Benchmark for Tl4SnTe3 (I4/mcm)

Density: calculated: PBE 8.2 g/cm³; r2SCAN 8.35 g/cm³; r2SCAN+rVV10 8.63 g/cm³ | experiment: 8.53 g/cm³ (tetragonal, directly measured); 8.6 g/cm³ (tetragonal, directly measured); 8.65 g/cm³ (tetragonal, calculated from lattice parameters, X-ray density)
Volume: calculated: r2SCAN+rVV10 31.73 Å³/atom; PBE 33.4 Å³/atom; r2SCAN 32.78 Å³/atom | experiment: 31.84 Å³/atom (diffraction)
Debye temperature: calculated: r2SCAN+rVV10 152 K | experiment: 118 K (polycrystal, hot-pressed)